Calculated properties

compound  space group  system  method  mean atomic volume [Å3/atom]  measured
lutetium vanadium nitride (LuVN₂)  No. 194  -  SCAN+rVV10  11  -
lanthanum gadolinium selenide (La₆GdSe₈)  No. 225  (001) in-plane biaxial strain of -3.6%  DFT (PBEsol)  27  -
cubic BAs  F-43m  -  DFT (PBEsol)  14  volume 13.63 Å³/atom (diffraction)
brannerite-type ZnV₂O₆  -  +2% axial strain in the [001] direction  DFT (r2SCAN)  11  unstrained ZnV2O6 (C2): volume 11.07 Å³/atom (diffraction)